Computed values

VF2Cl in P4/mmm, +1.5% biaxial strain in the (110) plane / PBE / calculated band gap 0.00 eV
In₂BrI in Cm, +2% biaxial strain in the (001) plane / PET-OMAD-S (machine-learned potential) / energy relative to the unstrained cell 2.082 meV/atom / mean in-plane stress, positive in tension 0.491 GPa
Na₃PtMnO₄ in Cmcm / PBE+U / net magnetic moment 0.00 μB per atom
B2NAs in P3m1 / PBEsol / density 4.742 g/cm³ / mean distance to the nearest neighbour 1.721 Å / lattice constant a 2.987 Å / lattice constant c 5.009 Å / mean distance from the B site to its first shell of neighbours 1.738 Å
YGe₂NbO₈ in I4̄, +2% uniaxial strain along [100] / PBEsol / calculated smallest direct gap 2.849 eV
PbSi₅C₅Sn in P3m1, -0.8% biaxial strain in the (0001) plane / LDA / calculated band gap 0.00 eV
orthorhombic SiS2 in Ibam / PBE+D3(BJ) / formation energy -0.74 eV per atom [lab value: formation enthalpy = -250 kJ/mol (298 K, thermochemical tables)]
Ge2Si in Imm2, at 2 GPa / GFN1-xTB (tight binding) (remark: doubtful: the gap is so narrow that the bands may be inverted) / mean electron effective mass 0.28 electron masses
Al4Zr2C5 in R-3m, -0.75% biaxial strain in the (0001) plane / TPSS / density of states within about 0.4 eV of the Fermi level 0.172 states/eV per atom
gallium monophosphide in R3̄m / LDA / volume 20.1 Å³ per atom [lab value: GaP (F-43m): volume = 20.24 Å³/atom (diffraction)]
Nb₃Fe₈Ga in P3m1 / PBE / formation energy -0.14 eV per atom
LaScTaNbO8 in P2 / MACE-MPA-0 (machine-learned potential) (remark: without LO-TO splitting) / highest zone-center phonon frequency 771 cm⁻¹
strontium titanium trioxide in P4mm, +1.6% biaxial strain in the (001) plane, other dimensions held / MACE-MPA-0 (machine-learned potential) / energy relative to the unstrained cell 7.634 meV/atom / mean in-plane stress, positive in tension 5.936 GPa
AlVSe₄, ultrathin sheet, +1.5% biaxial strain in its plane / PBEsol / energy relative to the unstrained cell 4.018 meV/atom / mean in-plane stress, positive in tension 1.151 N/m
h-tungstia in P6/mmm, at 10 GPa / PBE / volume 14.6 Å³ per atom [lab value: WO3 (P6/mmm) at ambient pressure: volume = 14.99 Å³/atom (diffraction)]
Ba₂ZrTiO₆ in P4/mmm, -1% uniaxial strain along [001] / rigid-ion Morse (force field) / volume 13.8 Å³ per atom
ZnNSe₃ in C2/m, at 1.5 GPa / PBE+D3(BJ) / volume 18.8 Å³ per atom
YGaN₂ in R3̄m, on the lattice of YInN2 / PBEsol (remark: without LO-TO splitting) / highest zone-center phonon frequency 496 cm⁻¹
IrAuAg₂ in Pmm2 / PET-OMat-S (machine-learned potential) / shear modulus (Hill average) 29.06 GPa / Young's modulus (Hill average) 81.86 GPa / Poisson's ratio (Hill average) 0.409 / longitudinal speed of sound in a polycrystal 3.545 km/s / transverse speed of sound in a polycrystal 1.394 km/s / elastic Debye temperature 183.7 K
pre-perovskite PbTiO3 in I4/m / PBE0 / calculated band gap 4.41 eV
MgZnSe₂ in P3m1 / PBE / density 4.064 g/cm³ / mean distance to the nearest neighbour 2.514 Å / lattice constant a 4.148 Å / lattice constant c 6.790 Å / mean distance from the Se site to its 4 nearest neighbours 2.542 Å
MoOS in P4/nmm / r2SCAN (remark: doubtful: it relaxed to a cell whose proportions differ from the given one's by over 8%) / volume 14.3 Å³ per atom
lead(II) zirconate in P4mm / PBEsol (remark: doubtful: it includes the strain energy of another functional's geometry) / energy relative to the Pm-3m structure -37.92 meV/atom
Cs₆ZnSnS₆ in Cm, +1.2% biaxial strain in the (100) plane / PBEsol / lattice constant a 9.077 Å / lattice constant b 13.84 Å / lattice constant c 8.274 Å / density 3.873 g/cm³ / mean distance to the nearest neighbour 2.782 Å / shortest distance from Sn to its first shell of neighbours 2.390 Å
CdZnO₂ in P4̄m2 / PBE (remark: doubtful: it includes the strain energy of another functional's geometry) / formation energy -1.16 eV per atom
MoSSe in P6̄m2, +0.5% uniaxial strain along [0001] / PBE+D3(BJ) / volume 18.5 Å³ per atom
Ni₂GeSi in Pmm2, +0.8% uniaxial strain along [001] / PBEsol / density of states within about 0.2 eV of the Fermi level 0.314 states/eV per atom / mean Fermi velocity 5.933 10⁵ m/s / uniaxial stress, positive in tension 2.088 GPa
InGa2AlO6 in Cm, +1.5% biaxial strain in the (001) plane / PBEsol / calculated smallest direct gap 2.202 eV
lanthanum scandium oxide in P3m1, on the lattice of LaYO3 / rSCAN / calculated smallest direct gap 3.832 eV [lab value: unstrained LaScO3 (Pnma): band gap = 6.0 eV (onset of optical conductivity)]
TiMo in Cmmm / PBEsol / lowest optical phonon at the zone centre (negative if imaginary) 175.2 cm⁻¹
Li₄SnH₄ in I4/m / PBE / density of states within about 0.2 eV of the Fermi level 0.159 states/eV per atom
PdAuBi₈ in C222, -1.5% uniaxial strain along [010] / PBEsol / lattice constant a 6.676 Å / lattice constant b 12.49 Å / lattice constant c 6.744 Å / density 11.67 g/cm³ / mean distance to the nearest neighbour 2.913 Å / shortest distance from Bi to its first shell of neighbours 2.885 Å